When RbPb$_2$NpCl$_8$ (Pmmm) is calculated with r²SCAN+rVV10, the computed band gap is 1.93 eV.
We ran HSE06 on Mo$_5$O$_{14}$ (P$\bar{1}$) and found that its computed band gap is 0.49 eV.
We ran HSE06 on Li3PaV2Te6 (C2/m) and found that its computed band gap is 1.91 eV.
When C5H6N2O2 (Ibam) is calculated with HSE06, the computed band gap is 4.46 eV.
When BaCeGeO$_5$ (C2/c) is calculated with HSE06, the computed band gap is 4.20 eV.
We ran r²SCAN on CaPt$_3$In$_2$ (P6/mmm) and found that its computed band gap is 0.00 eV.
When Ba$_{10}$TiRu$_4$O$_{20}$ (Fmm2) is calculated with r²SCAN, the computed band gap is 0.00 eV.
We ran HSE06 on Na$_3$Sc$_3$HfO$_8$ (R$\bar{3}$m) and found that its computed band gap is 5.77 eV.
We ran HSE06 on Cu$_2$ZnO$_3$ (Pmmn) and found that its computed band gap is 3.33 eV.
When CeGaBr (P-3m1) is calculated with r²SCAN+rVV10, the computed band gap is 0.13 eV.
When Y$_6$Fe$_2$Al (Immm) is calculated with r²SCAN, the computed band gap is 0.00 eV.
We ran HSE06 on C$_{22}$H$_{17}$P (P2$_1$) and found that its computed band gap is 2.55 eV.
When Ba2FeTaO6 (Fm-3m) is calculated with GW (G0W0 from r²SCAN), the computed band gap is 3.45 eV.
We ran r²SCAN on MnNi$_2$Zn$_2$ (C2/m) and found that its computed band gap is 0.00 eV.
When Sr$_{10}$Ca (C2/m) is calculated with r²SCAN, the computed band gap is 0.00 eV.
When Cu$_3$Nb(PO$_4$)$_4$ (Pm) is calculated with HSE06, the computed band gap is 0.49 eV.
When Na2CaWF8 (Pmmm) is calculated with HSE06, the computed band gap is 3.29 eV.
We ran HSE06 on Zr3GeN2 (P63/mmc) and found that its computed band gap is 0.00 eV.
We ran HSE06 on Rb$_3$TlZn$_2$F$_8$ (P$\bar{3}$m1) and found that its computed band gap is 5.22 eV.
We ran r²SCAN+U+rVV10 on TlIn2TiI6 (P1) and found that its computed band gap is 1.12 eV.
We ran r²SCAN on BaZrWO$_6$ (P$\bar{3}$1c) and found that its computed band gap is 3.84 eV.
When Pb2SCl2 (P-3m1) is calculated with HSE06, the computed band gap is 2.33 eV.
When NaTlMnBr$_4$ (P2$_1$/m) is calculated with HSE06, the computed band gap is 4.50 eV.
When K$_3$ErBi$_2$Te$_6$ (C2/m) is calculated with HSE06 (remark: 4f levels left out), the computed band gap is 2.26 eV.
When Fe$_4$BiSb$_{12}$ (Im$\bar{3}$) is calculated with r²SCAN, the computed band gap is 0.00 eV.
When La$_2$ZrO$_5$ (Pnma) is calculated with HSE06, the computed band gap is 5.21 eV.
When YBiO3 (defective fluorite-type cubic, Fm-3m) is measured, the smallest direct gap is 3.6 eV (film, spectroscopic ellipsometry and optical transmission). We ran HSE06 on YBiO$_3$ (Pnma) and found that its computed band gap is 3.94 eV.
We ran HSE06 on Cs$_2$GeO$_2$S (C2/m) and found that its computed band gap is 4.37 eV.
We ran HSE06 on BaPd$_3$Sn$_2$ (P6/mmm) and found that its computed band gap is 0.00 eV.
We ran r²SCAN+rVV10 on Ba6P2NS (P21/c) and found that its computed band gap is 0.00 eV.
We ran r²SCAN on TaNiRuPt (Pmmm) and found that its computed band gap is 0.00 eV.
We ran HSE06 on HgS2O7 (P21/c) and found that its computed band gap is 4.62 eV.